DFT results

Within PBE+D4, gamma-silicon nitride in Fd$\bar{3}$m, cubic (remark: doubtful: it includes the strain energy of another functional's geometry) is found to have a formation energy per atom of -1.2 eV per atom. In the lab, it shows a formation enthalpy of -776 kJ/mol (powder, oxide melt drop solution calorimetry). orthorhombic ScPb$_2$TaO$_6$ in Amm2, orthorhombic (+1.2% biaxial strain in the (010) plane) was studied in PBEsol, where its strain energy E$_s$ equals 2.722 meV/atom and its mean in-plane normal stress in the tension-positive convention equals 2.613 GPa. Within PBE, KNO3 phase IV in Pnma (+2% biaxial strain in the (001) plane) is found to have a calculated E$_g$ (direct) of 2.989 eV. Within PBE, tetragonal manganese selenide in I$\bar{4}$m2, tetragonal is found to have a cell parameter a of 4.141 Å, a cell length c of 5.714 Å, a ρ of 4.538 g/cm3, a mean NN distance of 2.516 Å, a d$_{min}$(Se–first shell) of 2.516 Å and a distance from selenium to the furthest atom in its first coordination sphere of 2.516 Å. In experiments on MnSe (cubic, Fm-3m), the density is 5.35 g/cm³. Within PBE+D4, a two-dimensional crystal of gallium(II) sulfide is found to have a calculated VBM–CBM gap of 2.6 eV. cubic MnCo in Pm$\bar{3}$m, cubic was studied in r²SCAN, where its compression modulus equals 202 GPa. Within LDA, 4H-silicon carbide is found to have a calculated E$_g$ (direct) of 3.387 eV. When SiC (3C, F-43m) is measured, the smallest direct gap is 6.0 eV (298 K). Within rev-vdW-DF2, hexagonal MoSnS$_2$Te$_2$ in P$\bar{6}$m2, hexagonal (at 6 GPa) is found to have a cell parameter a of 3.502 Å, a cell length c of 12.04 Å, a ρ of 6.932 g/cm3, a mean NN distance of 2.653 Å, a d$_{min}$(Mo–first shell) of 2.707 Å and a distance from molybdenum to the furthest atom in its first coordination sphere of 2.707 Å. Zr3Ga2 in P4/mbm (+0.75% biaxial strain in the (001) plane) was studied in PBEsol, where its DOS near E$_F$ (about ±0.2 eV) equals 1.065 states/eV per atom and its mean in-plane normal stress in the tension-positive convention equals 0.833 GPa. Within PBE+U, tetragonal NaNiVF$_6$ in P4$_2$nm, tetragonal is found to have a net magnetization of 0.0 Bohr magnetons per atom. Within PBE, trigonal In$_3$Ga$_5$Sb$_8$ in P3m1, trigonal is found to have a formation energy per atom of -0.1 eV per atom. Within HSE06, tetragonal CrTiCN in P4/mmm, tetragonal is found to have a highest spin moment of any atom of 2.260 μB. Within PBE, GdN in Fm-3m is found to have a net magnetization of 3.5 Bohr magnetons per atom. Measurements on it find a saturation moment per atom of 3.5 μB. Within PBEsol, AuInO2 in R-3m (-1% uniaxial strain along [11-20]) is found to have a DOS near E$_F$ (about ±0.2 eV) of 0.167 states/eV per atom, an average Fermi velocity of 1.951 10⁵ m/s, a strain energy E$_s$ of 0.658 meV/atom and a uniaxial stress σ (positive in tension) of -1.225 GPa. Within PBEsol, gamma-copper iodide in F$\bar{4}$3m, cubic is found to have a directionally averaged hole effective mass (harmonic mean) of 0.371 mₑ. Experiment gives it a hole mass of 1.4 m_e (γ). orthorhombic titanium dioxide in Pnma, orthorhombic (+1.5% shear strain between [100] and [001]) was studied in GFN1-xTB (tight binding) (remark: doubtful: it relaxed to a cell whose proportions differ from the given one's by over 8%), where its lowest optical-branch frequency at the BZ center (negative for an imaginary mode) equals 16.71 cm^-1. Within PET-OMat-S (machine-learned potential), rhombohedral HfNb$_2$TaC$_4$ in R3m, rhombohedral is found to have a compression modulus of 275 GPa. cubic calcium fluoride in Fm$\bar{3}$m, cubic was studied in GW (G₀W₀@PBE), where its calculated VBM–CBM gap equals 10.6 eV. In the lab, it shows a band gap of 12.0 eV (fluorite). Within PBE, orthorhombic NiCu$_2$Al in Cmmm, orthorhombic (+3% biaxial strain in the (010) plane) is found to have a cell parameter a of 5.237 Å, a b-axis lattice constant of 6.736 Å, a cell length c of 2.797 Å, a ρ of 7.160 g/cm3, a mean NN distance of 2.551 Å and a d$_{min}$(Al–first shell) of 2.551 Å. Within PBE, orthorhombic CsSnClI$_2$ in Pmmm, orthorhombic is found to have a cell volume per atom of 44 Å^3/atom. NaLi2CuMoSe4 in P-42m was studied in PET-OMat-S (machine-learned potential) (remark: not the ground state), where its lowest optical-branch frequency at the BZ center (negative for an imaginary mode) equals 64.86 cm^-1. Cu2InGaSe4 in Fmm2 was studied in PBE, where its relative energy E$_{rel}$ (reference: I$\bar{4}$ ordering) equals 1.141 meV/atom. cubic zinc silicate in Fd$\bar{3}$m, cubic was studied in PBEsol, where its cell volume per atom equals 10 Å^3/atom. Experimentally, Zn2SiO4 (R-3) has a volume of 12.42 Å³/atom (diffraction). Within PBEsol, tetragonal LaMn$_4$Al$_8$ in I4/mmm, tetragonal (-2.25% biaxial strain in the (001) plane) is found to have a calculated VBM–CBM gap of 0.0 eV. Within PBEsol, tetragonal Mn2Sb in P4/nmm (remark: not the ground state) is found to have a net magnetization of 1.6 Bohr magnetons per atom. As measured, Mn2Sb (P4/nmm) has a saturation moment per atom of 0.627 μB (tetragonal). A sheet of SbTaC2 was studied in GLLB-SC, where its calculated VBM–CBM gap equals 2.0 eV. orthorhombic ThCoGa$_4$ in Cmcm, orthorhombic (-4.5% uniaxial strain along [001]) was studied in WC (remark: doubtful: the k-mesh, or the interpolation on it, may be too coarse), where its DOS near E$_F$ (about ±0.4 eV) equals 0.433 states/eV per atom. trigonal GeSiC$_2$ in P3m1, trigonal was studied in PBEsol, where its cell volume per atom equals 11 Å^3/atom. Within PBE, tetragonal PZT 50/50 in P4mm, tetragonal is found to have a cell volume per atom of 14 Å^3/atom. Within HSE06, gallium arsenide (+0.75% biaxial strain in the (001) plane) is found to have a calculated E$_g$ (direct) of 0.909 eV. As measured, unstrained GaAs (zincblende, F-43m) has a band gap of 1.42 eV (300 K, spectroscopic ellipsometry). orthorhombic GeSc$_2$Te$_4$ in Cccm, orthorhombic was studied in RPBE, where its cell volume per atom equals 31 Å^3/atom. Within PBEsol, monoclinic In$_2$Ga$_8$As$_5$Sb$_5$ in Cm, monoclinic (-2% biaxial strain in the (001) plane) is found to have a cell parameter a of 33.89 Å, a b-axis lattice constant of 4.148 Å, a cell length c of 7.421 Å, a ρ of 5.647 g/cm3, a mean NN distance of 2.502 Å and a d$_{min}$(As–first shell) of 2.404 Å.